According to TASK, KLaS2 [R-3m, #166] has a calculated band-gap energy of 4.05 eV. In the lab, KLaS2 (R-3m) shows a band gap of 3.82 eV (doped, band edge in photoluminescence excitation).
According to MS1, the (110) surface of CsBr2 [I4/mmm] (13.8 Å film) has an E_vac − E_VBM of 5.78 eV.